[DFT-PBEsol] Zr3Ti3CoSeS (space group P-6): volume per atom = 16.2 Å³/atom
[DFT-PBEsol] In2AgAu3Sn3 (space group P3m1): formation enthalpy = -0.19 eV per atom
[DFT-PBEsol] CoAgCuCa2O2S2 (space group I-4m2, tetragonal): mean density of states in a window of roughly ±0.2 eV centred on E_F = 0.475 states/eV per atom, spin polarization around the Fermi energy = -74.09 %, largest local magnetic moment (spin contribution) = 1.623 μB
[DFT-r2SCAN] CoNbTa2Zr2 (space group C2/m, monoclinic), +1% [001] uniaxial strain: volume per atom = 18.7 Å³/atom
[DFT (LDA)] niobium ditelluride (space group P63/mmc, hexagonal), under biaxial strain of +2% in the (0001) plane, other dimensions fixed: mean density of states in a window of roughly ±0.4 eV centred on E_F = 0.695 states/eV per atom
[HSE06@PBE] β-tin selenide (space group Cmcm, orthorhombic), +2% [001] uniaxial strain: calculated energy gap = 0.53 eV; vs lab value: unstrained SnSe (Pnma): band gap = 0.9 eV (indirect)
[DFT-PBEsol] In4AuNi7 (space group P-6m2, hexagonal): formation enthalpy = -0.01 eV per atom
[MACE-MPA-0 (machine-learned potential)] MgBeZn2Se4 (space group I-42m): VRH shear modulus G = 27.08 GPa, Hill-averaged Young's modulus = 70.35 GPa, elastic modulus C11 = 85.50 GPa, elastic modulus C12 = 46.70 GPa, elastic modulus C13 = 46.85 GPa, elastic modulus C33 = 74.17 GPa
[HSE12s] SnHf2S4Se2 (space group P3m1, trigonal), pressure: 2 GPa: calculated energy gap = 1.21 eV
[PET-OMat-S (machine-learned potential)] GaTa2 (space group I4/mmm, tetragonal): elastic modulus C44 = 101.1 GPa, Voigt-Reuss-Hill Poisson ratio ν_VRH = 0.284
[DFT-HSE06] TiAuAl (space group P63/mmc), +1.5% biaxial strain in the (10-10) plane: volume per atom = 16.5 Å³/atom
[SevenNet-l3i5 (machine-learned potential)] Sc3TiSn2N2 (space group P3m1), -0.8% biaxial strain in the (0001) plane: E(ε) − E(0) = 1.402 meV/atom, average in-plane stress (σ_xx + σ_yy)/2 (tensile > 0) = -1.711 GPa
[DFT-HSE06] SnAl2Te (space group I-42d, tetragonal): volume per atom = 30.3 Å³/atom
[BLYP] hexaindium heptasulfide (space group P21/m, monoclinic), -0.75% biaxial strain parallel to (001): calculated direct band gap = 0.294 eV; vs lab value: unstrained In6S7 (P21/m): band gap = 0.64 eV (single crystal, electrical conductivity and Hall coefficient against temperature)
[DFT-PBEsol] PtCoRhTa (space group Pmmm, orthorhombic), +1% [001] uniaxial strain: mean density of states in a window of roughly ±0.2 eV centred on E_F = 0.532 states/eV per atom, mean Fermi velocity ⟨v_F⟩ = 3.235 10⁵ m/s, spin polarization around the Fermi energy = -21.94 %, largest local magnetic moment (spin contribution) = 0.685 μB, E_MAE (easy axis > 0) = -0.055 meV/atom, magnetocrystalline anisotropy energy density (positive for an easy axis) = -0.635 MJ/m³
[DFT-PBEsol] Sn8PdNi (space group C222, orthorhombic): mean density of states in a window of roughly ±0.2 eV centred on E_F = 0.348 states/eV per atom
[DFT-HSE06] In3Fe2 (space group P-3m1, trigonal), -1% biaxial strain parallel to (0001): volume per atom = 19.7 Å³/atom
[r²SCAN+D3(BJ)] C8H12N4 (space group P-1, triclinic), +2.4% [001] uniaxial strain (remark: doubtful): electron band mass = 4.13 m₀
[PET-OMAD-S (machine-learned potential)] GaY2Sc2N5 (space group R-3m, rhombohedral): volume per atom = 12.0 Å³/atom
[MACE-MPA-0 (machine-learned potential)] Bi3RuMn (space group Cmmm, orthorhombic): softest optical mode frequency at q = 0 (negative if unstable) = 29.78 cm⁻¹
[SCAN] L12 AgPt3, -1% [110] uniaxial strain: mean Fermi velocity ⟨v_F⟩ = 4.215 10⁵ m/s
[SevenNet-0 (machine-learned potential)] Ga3ZnPt4Y2 (space group P-4m2, tetragonal): VRH shear modulus G = 13.61 GPa, Hill-averaged Young's modulus = 39.45 GPa, elastic modulus C11 = 133.4 GPa, elastic modulus C12 = 126.0 GPa, elastic modulus C13 = 118.2 GPa, elastic modulus C33 = 166.3 GPa
[DFT-r2SCAN] Li2NbVS4 (space group P-6m2) (remark: doubtful: the gap is so narrow that the bands may be inverted): harmonic average of the effective mass of holes over crystal directions = 0.817 m₀
[DFT (LDA)] PbHgS2 (space group P3m1), on the lattice of SnHgS2: mean density of states in a window of roughly ±0.2 eV centred on E_F = 0.134 states/eV per atom